First-principles data

r²SCAN+U predicts that Bi3CrO7 (C2221) has a volume of 13.5 Å³/atom.

DFT (r2SCAN) gives TlSn2SbO8 (Cmmm) a volume of 12.5 Å³/atom.

r²SCAN+rVV10 predicts that SrSnOTe (Pnma) has a volume of 25.8 Å³/atom.

DFT (r2SCAN) predicts that MgAg6Ga5 (C2/m) has a volume of 17.1 Å³/atom.

DFT (r2SCAN) gives B2 MnNi (Pm-3m) a volume of 12.5 Å³/atom. Experimentally, MnNi (Pm-3m) has a volume of 13.23 Å³/atom (diffraction).

r²SCAN+rVV10 predicts that C10H18O4 (P2_1/c) has a volume of 7.8 Å³/atom.

r²SCAN+U predicts that dicesium neptunyl tetrachloride (C2/m) has a volume of 29.6 Å³/atom.

DFT (r2SCAN) predicts that Cu6GeMoS8 (P63mc) has a volume of 18.8 Å³/atom.

DFT (r2SCAN) gives La2Ni4AlP3 (P-4m2) a volume of 15.6 Å³/atom.

DFT (r2SCAN) predicts that Mg2Ni3Al (P63/mmc) has a volume of 13.5 Å³/atom.

DFT (r2SCAN) predicts that V3Co7 (C2/m) has a volume of 11.0 Å³/atom.

DFT (r2SCAN) predicts that RbAgO2 (Cmcm) has a volume of 21.2 Å³/atom.